Crystal  Space group  Case  measured  Functional  Remark  Result
RuGe  P6/mmm  on the lattice of FeGe  -  r²SCAN  -  bulk modulus B_0 301 GPa
2H-ScCuO2  P63/mmc  -  volume 12.79 Å³/atom (300 K, diffraction)  TM  -  average volume per atom 12.8 Å³ per atom
CoCu2  P-3m1, no. 164  +3% biaxial strain parallel to (0001)  -  GGA-PBEsol  -  out-of-plane strain normal to (0001) -1.952 %
Ge3O4  Pbam, no. 55  -  -  r²SCAN  -  density 5.151 g/cm^3; average nearest-neighbor distance 1.927 Å; a-axis length 7.406 Å; b-axis length 8.431 Å; lattice parameter c 2.911 Å; mean first-shell distance at the Ge site 2.068 Å
calcium iridate (CaIrO3)  P6_322, no. 182  under 4 GPa  CaIrO3 (Cmcm) at ambient pressure: volume 11.34 Å³/atom (diffraction)  r²SCAN  -  average volume per atom 13.1 Å³ per atom
VNi4S4  I-42m  -  -  GGA-PBEsol  -  calculated E_gap 0.00 eV
Mn7Fe2O6  C2/m, no. 12  in the Mn7Ga2O6 lattice  -  r2SCAN+rVV10  -  DOS near E_F (about ±0.4 eV) 0.352 states/eV per atom; near-E_F spin polarization -33.39 %; largest single-site spin moment (m_max) 3.747 μ_B
hafnium germanate (HfGeO4)  Cmmm, no. 65  -1.2% biaxial strain parallel to (100)  -  WC  -  calculated min. direct gap 1.386 eV
NbSn  P213  -  -  r²SCAN  -  density 8.706 g/cm^3; average nearest-neighbor distance 2.764 Å; a-axis length 5.445 Å; shortest Sn nearest-neighbor distance 2.764 Å
BaPbRuGe2  I4mm  -  -  HSE  -  bulk modulus B_0 78 GPa
strontium orthostannate (Sr2SnO4)  P4_2/ncm, no. 138  +1.2% biaxial strain parallel to (001)  unstrained Sr2SnO4 (Cmce): optical gap 4.6 eV (roughly, at an unstated temperature, by optical absorption)  GGA-PBEsol  -  calculated E_gap 2.73 eV
Zr2SbP  P6_3/mmc, no. 194  -  -  r²SCAN  -  average volume per atom 21.3 Å³ per atom
C22H32O4  P-1, no. 2  -  -  r2SCAN+D3(BJ)  -  density 1.295 g/cm^3; average nearest-neighbor distance 1.151 Å; a-axis length 6.085 Å; b-axis length 6.185 Å; lattice parameter c 13.48 Å; average O-site bond length (2 nearest neighbors) 1.390 Å
Zr4Ti3Al5V4  I4mm  -  -  PET-OMat-S (machine-learned potential)  -  E_form -0.19 eV per atom
Ba2AuN  R3m, no. 160  -  -  GGA-PBEsol  doubtful  average electronic part of the relative permittivity 12.21; polarization-averaged long-wavelength refractive index 3.494
Co4PtNi  Pmm2  -  -  SevenNet-0 (machine-learned potential)  -  average volume per atom 11.7 Å³ per atom
MnGaSbS  R3m, no. 160  -  -  r²SCAN  not the ground state  total magnetic moment per atom 1.25 μ_B/atom
ZrRuCoGe  F-43m, no. 216  -  -  MACE-MPA-0 (machine-learned potential)  -  average volume per atom 14.8 Å³ per atom
Cd6S5Te  R3, no. 146  -  -  PET-OMat-S (machine-learned potential)  -  G_Hill 16.13 GPa; E_Hill 43.62 GPa; elastic tensor component C11 72.14 GPa; elastic tensor component C12 41.31 GPa; elastic tensor component C13 33.44 GPa; elastic tensor component C33 80.43 GPa
ZrTa3C2  C2/m, no. 12  in the TiTa3C2 lattice  -  GGA-PBEsol  -  DOS near E_F (about ±0.4 eV) 0.487 states/eV per atom
UHf2O6  C2/m  -  -  r²SCAN  -  calculated E_gap 1.05 eV
h-BN-type ZnO  P63/mmc  -  ZnO (phase not stated): band gap 3.2 eV (probably optical gap)  HSE  -  calculated E_gap 2.69 eV
InFeB2O6  R-3, no. 148  120° spiral magnetic order  -  LDA+U  -  total magnetic moment per atom 0.00 μ_B/atom
TlPbBr3  I4/mcm, no. 140  -  -  N12-SX  -  calculated E_gap 2.70 eV